{"compound": "2H-InAs", "method": "rSCAN", "remark": "doubtful: the gap is so narrow that the bands may be crossed or inverted", "theoretical band gap [eV]": 0.11, "experiment": "InAs (wurtzite, P63mc): band gap 0.48 eV (nanostructure, 10 K, polarized photocurrent spectroscopy)"}
{"compound": "Ga5P2As2Sb", "space_group": "Cm", "system": "-3% biaxial strain in the (001) plane", "method": "DFT-PBEsol", "lattice constant a [Å]": 12.87, "lattice constant b [Å]": 3.882, "lattice constant c [Å]": 9.826, "density [g/cm³]": 5.206, "mean distance to the nearest neighbour [Å]": 2.373, "shortest distance from As to its first shell of neighbours [Å]": 2.418}
{"compound": "BaPtSi3", "space_group": "#107", "system": "-1.5% strain along the [001] axis, no transverse cell relaxation", "method": "DFT-PBEsol", "remark": "without LO-TO splitting", "top optical phonon [cm-1]": 363}
{"compound": "alpha-Bi2SeO5", "space_group": "Aem2", "system": "-4.5% biaxial strain in the (100) plane, other dimensions held", "method": "PET-OMat-S+D3(BJ) (machine-learned potential)", "energy relative to the unstrained cell [meV/atom]": 31.95, "mean in-plane stress, positive in tension [GPa]": -7.691}
{"compound": "MnFe3PdNi3", "space_group": "#99", "system": "uniaxial [110] strain of +1%", "method": "DFT-PBE", "volume [Å³/atom]": 12.3}
{"compound": "zinc-blende CdO", "system": "ε_biax = +1.5% in the (001) plane", "method": "LAK", "mean in-plane stress, positive in tension [GPa]": 0.662}
{"compound": "RbLaS2", "space_group": "R-3m", "system": "-2.4% biaxial strain in the (10-10) plane", "method": "DFT (r2SCAN)", "theoretical band gap [eV]": 2.90, "experiment": "RbLaS2 (R-3m): band gap 3.84 eV (doped, band edge in photoluminescence excitation)"}
{"compound": "Zr2SeTe3", "space_group": "#187", "system": "P3m1 ordering, 15% unlike pairs", "method": "DFT (LDA)", "remark": "doubtful: it includes the strain energy of another functional's geometry", "energy of formation [eV/atom]": -0.91}
{"compound": "ZrNbMo2N4", "space_group": "#10", "system": "ε_biax = +1.5% in the (001) plane", "method": "DFT-PBEsol", "volume [Å³/atom]": 10.7}
{"compound": "TiWIr2", "space_group": "#123", "method": "MACE-MPA-0 (machine-learned potential)", "remark": "without LO-TO splitting", "top optical phonon [cm-1]": 215}
{"compound": "TaNb5N6", "space_group": "#12", "method": "MACE-MPA-0 (machine-learned potential)", "energy of formation [eV/atom]": -1.01}
{"compound": "Sc2Pd3Al3", "space_group": "#115", "system": "ε_biax = +0.75% in the (001) plane", "method": "DFT-PBEsol", "strain normal to the (001) plane [%]": -0.904}
{"compound": "K3SbTe4", "space_group": "R3c", "system": "-2.4% uniaxial strain along [11-20], other dimensions held", "method": "DFT-PBE", "hole mass (harmonic mean over directions) [m_e]": 0.919, "energy relative to the unstrained cell [meV/atom]": 1.050, "uniaxial stress, positive in tension [GPa]": -0.364}
{"compound": "Ti", "space_group": "Fm-3m", "system": "-0.8% uniaxial strain along [110]", "method": "DFT (r2SCAN)", "density of states within about 0.2 eV of the Fermi level [states/eV per atom]": 1.510, "mean Fermi velocity [10⁵ m/s]": 3.672}
{"compound": "ZnSnO2", "space_group": "#99", "method": "MACE-MPA-0+D3(BJ) (machine-learned potential)", "volume [Å³/atom]": 16.5}
{"compound": "GeS", "space_group": "#194", "method": "PET-OMat-S (machine-learned potential)", "remark": "doubtful: it includes the strain energy of another functional's geometry", "energy of formation [eV/atom]": -0.14, "experiment": "GeS (orthorhombic, Pnma): formation enthalpy -69 kJ/mol"}
{"compound": "Al2CO", "space_group": "#187", "method": "MACE-MPA-0 (machine-learned potential)", "energy of formation [eV/atom]": -1.30}
{"compound": "WTaS2Se2", "space_group": "P-6m2", "method": "DFT (LDA)", "remark": "doubtful: it includes the strain energy of another functional's geometry", "energy of formation [eV/atom]": -0.88}
{"compound": "PdNi", "space_group": "#166", "system": "ε_biax = +1% in the (0001) plane", "method": "DFT (LDA)", "density of states within about 0.2 eV of the Fermi level [states/eV per atom]": 1.626, "mean Fermi velocity [10⁵ m/s]": 2.885, "spin polarisation near the Fermi level [%]": -71.12, "largest spin moment on one atom [μB]": 0.757, "energy relative to the unstrained cell [meV/atom]": 2.883, "mean in-plane stress, positive in tension [GPa]": 3.848}
{"compound": "Na3Ag2Cl5", "space_group": "#12", "system": "uniaxial [001] strain of +1.5%", "method": "HSE06@PBE", "theoretical band gap [eV]": 3.98}
{"compound": "NiAs-type ScTe", "method": "DFT (r2SCAN)", "density of states within about 0.2 eV of the Fermi level [states/eV per atom]": 0.720, "mean Fermi velocity [10⁵ m/s]": 3.274}
{"compound": "Tl3PBr6", "space_group": "#225", "system": "1.5 GPa", "method": "DFT-PBE", "lattice constant a [Å]": 11.04, "density [g/cm³]": 5.551, "mean distance to the nearest neighbour [Å]": 2.860, "shortest distance from Br to its first shell of neighbours [Å]": 2.544, "longest distance from Br to its first shell of neighbours [Å]": 2.544, "change in volume [%]": -6.883}
{"compound": "AgPt3B", "space_group": "#191", "method": "DFT-PBEsol", "density of states within about 0.2 eV of the Fermi level [states/eV per atom]": 0.335}
{"compound": "ZrGe2SiO8", "space_group": "#38", "method": "rigid-ion Morse (force field)", "energy relative to the Pmmm order [meV/atom]": -8.232}